DFT results

formula & space group & system & observed & theory & remark & result \\
\hline
(11-20)-oriented NiIr3 surface & P-6m2 & film thickness 8.1 Å & - & DFT-r2SCAN & - & mean distance to the nearest neighbour 2.514 Å; distance between the film's outermost nuclei 6.497 Å; shortest distance between two atoms 2.468 Å \\
(10-10)-oriented nickel germanide surface & P6/mmm & film thickness 10.0 Å & - & WC & doubtful: it includes the strain energy of another functional's geometry & surface energy 1.65 J/m² \\
Ga3AgSr2 & Fmmm & point defect Si_Ga (site 1 of 2), 1 in every 18 substituted & - & DFT-HSE06 & - & density of states within about 0.4 eV of the Fermi level 0.435 states/eV per atom \\
Ga5AuTi6 & Immm & - & - & DFT-r2SCAN & - & lattice constant a 3.966 Å; lattice constant b 7.943 Å; lattice constant c 11.91 Å \\
InScTe3 & Cmc21 & - & - & HLE17 & - & hole mass (harmonic mean over directions) 0.484 m_e \\
(110)-oriented In2AsSb surface & Pmc21 & film thickness 7.7 Å & - & DFT-r2SCAN & - & ionization potential 4.96 eV \\
Mo6WTa & P4/mmm & point defect V_Mo⁰ (site 1 of 3), 32-site supercell, all Δμ = 0 relative to the elemental phases & - & r2SCAN-L & doubtful: it includes the strain energy of another functional's geometry & defect formation energy 3.72 eV \\
TaTlF6 & R-3 & point defect Cd_Tl, 1 in every 4 substituted & - & PBEsol+SOC & - & net spin moment of the cell 0.999 μB; largest spin moment on one atom 0.418 μB; largest orbital moment on one atom, in size 0.002 μB \\
NbTi2Ge6 & - & film with its surfaces parallel to the (001) planes, t_film ≈ 14 Å, surface ∥ parent {0001}_hex, Zr replacing the outermost Ti & - & DFT-r2SCAN & - & density of states within about 0.2 eV of the Fermi level 0.475 states/eV per atom \\
(100)-oriented Ta2TiSi2 surface & P4/mbm & film thickness 9.9 Å & - & DFT-r2SCAN & - & density of states within about 0.2 eV of the Fermi level 0.682 states/eV per atom \\
(11-20)-oriented Nb2TaC2 surface & R-3m & film thickness 9.4 Å & - & r2SCAN+SOC & - & density of states within about 0.2 eV of the Fermi level 0.586 states/eV per atom \\
AsS2 & P21 & point defect Te_S (site 6 of 8), doped with 3.12% tellurium & - & LC-ωPBE & - & calculated widest gap near the Fermi level 6.643 eV; calculated gap between filled and empty levels 6.643 eV \\
(001)-oriented Cd3O2Cl2 surface & P21/c & film thickness 8.9 Å & - & DFT-HSE06 & - & calculated smallest direct gap 3.132 eV \\
Zn3FeY4 & P4/mmm & point defect Zn_Fe⁰, 32-atom host supercell & - & DFT-r2SCAN & doubtful & net spin moment of the cell 3.955 μB \\
Fe2Co2Ge & R-3m & (0001) surface, 8.2 Å film & - & DFT-r2SCAN & - & net moment 1.72 μB per atom \\
MgSr2TeO6 & C2/m & point defect Cl_O (5-fold site), 1 in every 24 substituted & - & DFT-HSE06 & - & calculated widest gap near the Fermi level 2.360 eV; calculated gap between filled and empty levels 1.042 eV; net spin moment of the cell 1 μB; largest spin moment on one atom 0.151 μB \\
Zn2MgTe3 & Cmc21 & point defect Mg_Zn⁰ (site 1 of 2), 24-site supercell, all Δμ = 0 relative to the elemental phases & - & r2SCAN+D3(BJ)-ATM & - & defect formation energy -0.94 eV \\
RhMnAs & P63mc & - & RhMnAs (P-62m): volume 15.02 Å³/atom (diffraction) & DFT-PBEsol & - & volume 14.7 Å³ per atom \\
Al2Ga5P4Sb3 & Cm & - & - & M06-HF & - & calculated widest gap near the Fermi level 4.970 eV; calculated gap between filled and empty levels 4.970 eV \\
ZrSe2I2 & - & point defect Hf_Zr in a sheet, doped with 25% hafnium & - & DFT-r2SCAN & - & electron affinity 4.40 eV \\
Sn6Fe4Y & - & film with its surfaces parallel to the (001) planes, ~9 Å thick, indexed on the ordered crystal's axes, outermost Sn replaced by Pb & - & DFT-r2SCAN & doubtful & work function 4.11 eV \\
(110)-oriented MoZrN surface & P4/nmm & film thickness 9.0 Å & - & DFT-r2SCAN & - & mean distance to the nearest neighbour 2.181 Å; distance between the film's outermost nuclei 6.948 Å; shortest distance between two atoms 2.140 Å \\
ZnCaAsCl & R-3m & 2D form, 2-layer slab & - & r2SCAN+D3(BJ) & - & cleavage energy 0.24 J/m² \\
Zr3Pt4Sb4 & I-42m & neutral Zr-on-Sb antisite (4-fold site), 33-atom cell, from the pure elements & - & MACE-MPA-0 (machine-learned potential) & - & defect formation energy 1.25 eV \\